Calculated properties

monoclinic Y$_2$GeSiO$_7$ (Cm, monoclinic), -1.5% uniaxial strain along [001]; DFT (r2SCAN); electron effective mass: 0.49 m₀
orthorhombic YAlO$_3$ (Imma, orthorhombic), +1.5% uniaxial strain along [001]; DFT (PBEsol); lowest zone-center optical phonon frequency (negative if imaginary): 106.6 1/cm; mean electronic dielectric constant ε$_∞$: 4.273; directionally averaged long-wavelength refractive index: 2.067; vs measured: unstrained YAlO3 (Pnma): refractive index = 1.95 (single crystal, at 370 nm, Ce-activated); unstrained YAlO3 (orthorhombic distorted perovskite (Pbnm), Pnma): electronic permittivity = 3.7 (single crystal, along c, 300 K, spectroscopic ellipsometry)
rhombohedral ordered AlP$_{0.25}$As$_{0.75}$ (R3m, rhombohedral), +3% biaxial strain in the (0001) plane; GFN1-xTB (tight binding); ΔE vs. the undeformed cell: 15.49 meV per atom; average in-plane stress (tensile positive): 3.627 GPa
tetragonal SrCaPCl (P4/mmm, tetragonal); WC; bulk modulus B: 44 GPa
Cs$_2$SnI$_6$ double perovskite, +2% uniaxial strain along [001]; DFT (LDA); atomic volume: 40.7 Å³/atom; vs measured: unstrained Cs2SnI6 (Fm-3m): volume = 43.67 Å³/atom (293 K, diffraction)
trigonal SnPF (P3m1, trigonal), on the lattice of SnAsF; PBE+D3(BJ); average nearest-neighbor distance: 2.556 Å; average distance from the P site to its 3 nearest neighbors: 2.532 Å
monoclinic ordered Ge$_{0.5}$Si$_{2.5}$N$_4$ (Pm, monoclinic); DFT (PBE); electron effective mass: 0.46 m₀
Ga2AlAs3 (P3m1); HSE03; calculated smallest valence-to-conduction band gap at the same k-point: 1.532 eV
SiGe (Pmm2), +3% biaxial strain in the (001) plane; DFT (PBE); average in-plane stress (tensile positive): 3.901 GPa
orthorhombic RhCoAs (Pnma, orthorhombic); WC; D(E) averaged from about 0.4 eV below to about 0.4 eV above E$_F$: 0.848 states/eV per atom; DOS spin polarization near E$_F$: -21.04 %; maximum site-projected spin moment: 0.352 μB
SbCoO3 (R3); DFT (PBE); D$_{calc}$: 6.255 g cm⁻³; average nearest-neighbor distance: 2.058 Å; a-axis length: 5.386 Å; average distance from the Co site to its 3 nearest neighbors: 2.036 Å
PbHgS2 (R3m); PET-MAD-S 1.6+D3(BJ) (machine-learned potential); heat of formation: -0.39 eV atom⁻¹
hexagonal SrAuBi (P6$_3$/mmc, hexagonal), +0.5% biaxial strain in the (10-10) plane; SevenNet-l3i5 (machine-learned potential) (remark: without LO-TO splitting); highest phonon wavenumber at q = 0 (without LO–TO splitting): 90 1/cm
SnSTe (P3m1); rev-vdW-DF2; D(E) averaged from about 0.2 eV below to about 0.2 eV above E$_F$: 0.343 states/eV per atom
hexagonal LaCrGe$_3$ (P6$_3$/mmc, hexagonal), -3% biaxial strain in the (0001) plane; CHGNet 0.3.0 (machine-learned potential); ΔE vs. the undeformed cell: 11.64 meV per atom; average in-plane stress (tensile positive): -3.673 GPa
rhombohedral LuAlO$_3$ (R32, rhombohedral), on the lattice of ScAlO3; DFT (r2SCAN) (remark: without LO-TO splitting); highest phonon wavenumber at q = 0 (without LO–TO splitting): 792 1/cm
tetragonal Ba$_2$ZrPbO$_6$ (P4/mmm, tetragonal); WC; atomic volume: 15.3 Å³/atom
cubic ordered Sn$_{0.125}$Si$_{0.375}$Ge$_{0.5}$ (P$\bar{4}$3m, cubic), -2.25% biaxial strain in the (111) plane, other dimensions held; B3PW91; calculated energy band gap: 1.27 eV
CuAl2B6 (C2/m); MACE-MPA-0 (machine-learned potential); heat of formation: 0.05 eV atom⁻¹
alpha-cristobalite SiO2 (P41212); DFT (r2SCAN); calculated energy band gap: 6.34 eV; vs measured: SiO2 (phase not stated): band gap = 8.8 eV (approximate value)
orthorhombic HfSnS$_4$ (Cmmm, orthorhombic), +1.5% biaxial strain in the (001) plane, other dimensions held; WC; calculated energy band gap: 0.00 eV
rutile HfO$_2$, -1.5% biaxial strain in the (001) plane; GW (G0W0@PBE); calculated smallest valence-to-conduction band gap at the same k-point: 5.506 eV; vs measured: unstrained HfO2 (phase not stated): smallest direct gap = 5.9 eV
tetragonal KAlTe$_2$ (I4/mcm, tetragonal), -1% biaxial strain in the (001) plane; DFT (PBEsol); strain component in the direction normal to (001): 0.303 %
cubic Na$_3$ScF$_6$ (Fm$\bar{3}$m, cubic); DFT (r2SCAN) (remark: doubtful); directional harmonic mean hole mass ⟨1/m$_h$*⟩⁻¹: 3.583 m₀
β-WSi$_2$; hybrid DFT (HSE06); calculated smallest valence-to-conduction band gap at the same k-point: 1.171 eV
δ1-MoN, +3% biaxial strain in the (0001) plane, other dimensions held; PET-OMat-S (machine-learned potential); ΔE vs. the undeformed cell: 37.60 meV per atom; average in-plane stress (tensile positive): 18.63 GPa
monoclinic ordered K$_{0.75}$Na$_{0.75}$Li$_{1.5}$As (Cm, monoclinic); DFT (PBEsol); average distance from the Li site to its 2 nearest neighbors: 2.473 Å
LiBaAs (P-6m2), -2.4% biaxial strain in the (0001) plane; DFT (PBE); atomic volume: 26.5 Å³/atom
tetragonal Ti$_2$MoCo (P4/mmm, tetragonal); DFT (r2SCAN) (remark: doubtful); net magnetic moment μ: 0.00 Bohr magnetons per atom
Co2P (Pnma), +2.4% biaxial strain in the (100) plane, other dimensions held; PET-OMat-S (machine-learned potential); ΔE vs. the undeformed cell: 17.53 meV per atom; average in-plane stress (tensile positive): 10.27 GPa
tetragonal Cu$_2$CoSiTe$_4$ (I$\bar{4}$2m, tetragonal); DFT (PBE) (remark: not the ground state); heat of formation: -0.02 eV atom⁻¹
monoclinic Nb$_3$AsP$_2$ (Cm, monoclinic); DFT (PBEsol) (remark: doubtful: the average over energy may be far from the value at the Fermi level itself, and can even change the other way); D(E) averaged from about 0.4 eV below to about 0.4 eV above E$_F$: 0.279 states/eV per atom